Computed values

hexagonal Mg$_3$Pt$_2$AuGa$_3$ (P-62m) was studied in AM05 (remark: doubtful), where its density of states within about 0.2 eV of the Fermi level equals 0.351 states/eV per atom.
Sc3CoNi2 (P4/mmm) was studied in r²SCAN, where its net moment equals 0.15 μB/atom.
hexagonal GaAs (P6$_3$/mmc) was studied in GFN1-xTB (tight binding), where its volume equals 19.8 Å³/atom. In the lab, GaAs (F-43m) shows a volume of 22.59 Å³/atom (diffraction).
tetragonal AuCu$_2$Zn (I-4m2) was studied in TM, where its density of states within about 0.2 eV of the Fermi level equals 0.294 states/eV per atom and its mean Fermi velocity equals 11.03 10⁵ m/s.
monoclinic InGa$_3$Sb$_4$Se$_4$ (Cm) was studied in HSE06+D3(BJ), where its calculated band gap equals 1.34 eV.
orthorhombic Hf$_3$CO$_2$ (Immm) (ε$_{biax}$ = -2% in the (001) plane) was studied in CHGNet 0.3.0 (machine-learned potential), where its volume equals 12.3 Å³/atom.
trigonal BaMgAg$_2$In$_2$ (P-3m1) was studied in HSE06 (remark: without LO-TO splitting), where its top optical phonon equals 178 cm-1.
Within r²SCAN+rVV10, trigonal TiV$_2$S$_4$Se$_2$ (P-3m1) is found to have an energy of formation of -1.19 eV/atom.
AlInGa2O4F4 (Amm2) was studied in PBEsol, where its density equals 4.812 g/cm³, its mean distance to the nearest neighbour equals 1.889 Å, its lattice constant a equals 3.877 Å, its lattice constant b equals 6.765 Å, its lattice constant c equals 11.08 Å and its mean distance from Ga to its 5 nearest neighbours equals 1.909 Å.
Within LDA, the sodium ruthenium chloride Na2RuCl6 (R-3) (cell parameters taken from Na2RuBr6) is found to have a calculated band gap of 0.00 eV.
ZrAgInSn (Pmmm) was studied in WC, where its density of states within about 0.2 eV of the Fermi level equals 0.381 states/eV per atom and its mean Fermi velocity equals 6.140 10⁵ m/s.
Sr2Mg4BiSb3 (Amm2) was studied in PET-OMAD-S (machine-learned potential) (remark: doubtful: the cell and its end members may not have kept one structure), where its energy of mixing from SrMg2Bi2 and SrMg2Sb2 in the I4/mmm structure equals 1.530 meV/atom.
rhombohedral KTlSn$_2$Br$_6$ (R3) was studied in vdW-DF-cx (remark: doubtful: it relaxed to a cell whose proportions differ from the given one's by over 8%), where its energy of formation equals -1.31 eV/atom.
Within B3PW91, Sc2GeSb2Te7 (P-3m1) is found to have a calculated band gap of 1.11 eV.
Within SevenNet-l3i5 (machine-learned potential), Mg3Al3Sb3SO2 (Cm) (remark: doubtful: the cell's symmetry or starting geometry may have kept it from a lower structure) is found to have a lowest optical phonon at the zone centre (negative if imaginary) of 41.09 cm⁻¹.
TiTaAuC (R3m) was studied in TM, where its energy of formation equals -0.59 eV/atom.